First-principles data

With GFN1-xTB (tight binding), we obtain for ordered Si$_{0.5}$Ge$_{0.5}$ (space group Amm2, No. 38) (remark: without LO-TO splitting) a highest phonon wavenumber at q = 0 (without LO–TO splitting) of 430 cm⁻¹. When Si0.5Ge0.5 (diamond-type random alloy, Fd-3m) is measured, the highest zone-centre phonon is 490 cm⁻¹ (film, 300 K, Raman scattering).
Calculations on As1 Cs5 Cu1 Sb1 (space group R3m, No. 160) with r²SCAN (remark: without LO-TO splitting) yield a highest phonon wavenumber at q = 0 (without LO–TO splitting) of 258 cm⁻¹.
Calculations on InAl3N4 (space group Pmm2) with r²SCAN (remark: without LO-TO splitting) yield a highest phonon wavenumber at q = 0 (without LO–TO splitting) of 755 cm⁻¹.
With GGA-PBEsol, we obtain for B1 N1 (space group F-43m, No. 216) (+2% [001] uniaxial strain) (remark: without LO-TO splitting) a highest phonon wavenumber at q = 0 (without LO–TO splitting) of 1035 cm⁻¹. Experimentally, unstrained B1 N1 (zinc blende, F-43m) has a highest zone-centre phonon of 1055 cm⁻¹ (UV Raman).